First-principles data

When BGe11Mn11O36Sc (space group No. 1) is calculated with r2SCANh, the volume per atom is 11.6 A^3/atom.

We ran r2SCAN+rVV10 on Ca2CdS3 (space group No. 164) and found that its volume per atom is 21.8 A^3/atom.

We ran HSE06 on Be4MgN4Sr (space group No. 124) and found that its volume per atom is 12.3 A^3/atom.

We ran HSE06 on Mg2O5Rb6 (space group No. 136) and found that its volume per atom is 23.2 A^3/atom.

We ran r2SCAN on N7Ti6Zr2 (space group No. 225) and found that its volume per atom is 11.0 A^3/atom.

We ran r2SCAN+rVV10 on PtTe6 (space group No. 148) and found that its volume per atom is 28.1 A^3/atom.

When Mo3O14Ta2 (space group No. 166) is calculated with r2SCAN+rVV10, the volume per atom is 14.9 A^3/atom.

We ran HSE06+D3 on Sn2GeWSe5 (space group Pc) and found that its volume per atom is 23.3 A^3/atom.

When AlInO3 (space group No. 194) is calculated with HSE06, the volume per atom is 10.8 A^3/atom.

When Mn3Pd (space group No. 47) is calculated with r2SCAN, the volume per atom is 14.7 A^3/atom.

We ran r2SCAN on NaSiAsTe (space group Pca21) and found that its volume per atom is 27.5 A^3/atom.

When AlF31Mg3OZn12 (space group No. 1) is calculated with r2SCAN+rVV10, the volume per atom is 10.9 A^3/atom.

We ran HSE06 on grossular (Al2Ca3O12Si3) and found that its volume per atom is 10.4 A^3/atom. As measured, it has a volume of 10.38 Å³/atom (156 K, diffraction).

When AgDyS2 (space group No. 166) is calculated with HSE06, the volume per atom is 27.1 A^3/atom.

When rocksalt LaS is calculated with r2SCAN, the volume per atom is 25.5 A^3/atom. As measured, it has a volume of 24.24 Å³/atom (diffraction).

We ran r2SCAN on Al4Si2C5 (space group P21/c) and found that its volume per atom is 11.0 A^3/atom.

We ran HSE06+D3 on α-B3BiO6 (space group No. 5) and found that its volume per atom is 11.0 A^3/atom. Measurements on it find a volume of 11.13 Å³/atom (diffraction).

When BCReSm2 (space group No. 62) is calculated with r2SCAN, the volume per atom is 18.5 A^3/atom.

We ran r2SCAN on Ba2Be2O6Zr (space group No. 12) and found that its volume per atom is 13.5 A^3/atom.

We ran r2SCAN on Be2CdMgS4 (space group No. 20) and found that its volume per atom is 19.3 A^3/atom.

When BaLaMgO6Ta (space group No. 146) is calculated with HSE06, the volume per atom is 13.2 A^3/atom.

When CaSb4TeY4 (space group No. 87) is calculated with r2SCAN, the volume per atom is 30.4 A^3/atom.

When CaHfTeO6 (space group P312) is calculated with r2SCAN+rVV10, the volume per atom is 13.4 A^3/atom.

We ran r2SCAN on C2Ga2Nb2Ta (space group No. 164) and found that its volume per atom is 14.3 A^3/atom.

We ran r2SCAN+rVV10 on Cu3PO4 (space group P-3m1) and found that its volume per atom is 11.1 A^3/atom.

When MgAl2Te2S2 (space group R-3m) is calculated with r2SCAN+rVV10, the volume per atom is 26.1 A^3/atom.

When N16PbZr11 (space group No. 6) is calculated with r2SCAN, the volume per atom is 12.6 A^3/atom.

When Mg16S3Se12Te (space group No. 194) is calculated with r2SCAN, the volume per atom is 20.4 A^3/atom.

When AlBa2NbO6 (space group No. 26) is calculated with r2SCAN, the volume per atom is 15.7 A^3/atom.

When Li2S2Sr (space group No. 164) is calculated with r2SCAN+rVV10, the volume per atom is 20.2 A^3/atom.

We ran r2SCAN on Ti7WC8 (space group Fm-3m) and found that its volume per atom is 10.1 A^3/atom.

We ran r2SCAN on Nb3Si2 (space group No. 127) and found that its volume per atom is 15.9 A^3/atom.